Calculated properties

With HSE, we obtain for rhombohedral KMg₄P₃ (space group R3̄m, no. 166) a calculated Eg^dir of 2.16 eV.

With HSE, we obtain for monoclinic Rb₂Mg₅B₄N₈ (space group C2/c, no. 15) a calculated Eg^dir of 3.78 eV.

Calculations on orthorhombic SrCu₂O₃ (space group Cmmm, no. 65) with r²SCAN+U yield a calculated Eg^dir of 1.90 eV and a calculated SOC-corrected band gap of 1.68 eV.

With r²SCAN+rVV10, we obtain for monoclinic Na₂TiS₃ (space group C2/m, no. 12) a calculated Eg^dir of 1.51 eV.

With HSE, we obtain for ScO(OH) (space group I4/m) a calculated Eg^dir of 4.77 eV.

With HSE, we obtain for PuO2(SO4) (space group C2/c) a calculated Eg^dir of 3.58 eV.

With HSE, we obtain for BaSrBe4N4 (space group P4/nbm) a calculated Eg^dir of 2.66 eV, a calculated SOC-corrected band gap of 2.65 eV, a ρ of 4.20 g/cm³ and an E_hull (compound itself excluded from the hull) of 0 meV atom⁻¹.

With HSE, we obtain for orthorhombic V₂TeO₇ (space group P2₁2₁2₁, no. 19) a calculated Eg^dir of 3.92 eV and a calculated SOC-corrected band gap of 3.86 eV.

Calculations on Be5Sb2Te4 (space group I-4m2) with HSE yield a calculated Eg^dir of 1.60 eV and a calculated SOC-corrected band gap of 0.70 eV.

With HSE, we obtain for marcasite-type NiSe2 (space group Pnnm) a calculated Eg^dir of 1.72 eV.

Calculations on orthorhombic BaAgScTe₃ (space group Cmcm, no. 63) with HSE yield a calculated Eg^dir of 1.37 eV and a calculated SOC-corrected band gap of 0.79 eV.

Calculations on tetragonal InBrCl₂ (space group P4₂/mnm, no. 136) with HSE yield a calculated Eg^dir of 3.09 eV and a calculated SOC-corrected band gap of 3.08 eV.

With HSE, we obtain for defect chalcopyrite CdIn₂Te₄ (space group I4̄, no. 82) a calculated Eg^dir of 1.67 eV. In experiments on it, the smallest direct gap is 1.25 eV.

Calculations on NiAs-type MgSe (space group P63/mmc) with HSE yield a calculated Eg^dir of 3.42 eV and a calculated SOC-corrected band gap of 3.21 eV. In experiments on MgSe (zinc blende, F-43m), the band gap is 4.05 eV (300 K).

Calculations on Cu2Ga2W3MoO16 (space group P1) with HSE yield a calculated Eg^dir of 1.82 eV, a calculated SOC-corrected band gap of 1.74 eV, a ρ of 7.37 g/cm³ and an E_hull (compound itself excluded from the hull) of 56 meV atom⁻¹.

Calculations on monoclinic Rb₂PtTeO₅ (space group P2₁/m, no. 11) with HSE yield a calculated Eg^dir of 3.15 eV.

Calculations on monoclinic Ba₅Nb₂O₉(O₂) (space group C2/c, no. 15) with HSE yield a calculated Eg^dir of 4.23 eV.

With r²SCAN+rVV10, we obtain for rhombohedral TlBiTe₂ (space group R3̄m, no. 166) (spin-paired calculation) a calculated Eg^dir of 0.55 eV.

Calculations on monoclinic NiV₂O₆ (space group P2/m, no. 10) with r²SCAN+U yield a calculated Eg^dir of 2.38 eV.

With r²SCAN+U, we obtain for triclinic CaCdMn₁₁Al₇Si₁₁O₄₄(AsO₄) (space group P1, no. 1) a calculated Eg^dir of 3.69 eV and a calculated SOC-corrected band gap of 3.65 eV.

Calculations on rhombohedral KErTe₂ (space group R3̄m, no. 166) with HSE (remark: 4f levels left out) yield a calculated Eg^dir of 3.08 eV and a calculated SOC-corrected band gap of 1.64 eV.

Calculations on monoclinic TiV₂MoO₁₀ (space group P2₁, no. 4) with r²SCAN+U yield a calculated Eg^dir of 2.24 eV.

With HSE, we obtain for Sm6Ge2RuS14 (space group P3) (remark: 4f levels left out) a calculated Eg^dir of 2.22 eV and a calculated SOC-corrected band gap of 2.18 eV.

Calculations on BaSiN2 (space group Cmce) with HSE yield a calculated Eg^dir of 4.28 eV and a calculated SOC-corrected band gap of 4.12 eV. Measurements on it find an optical gap of 4.1 eV (roughly, at an unstated temperature).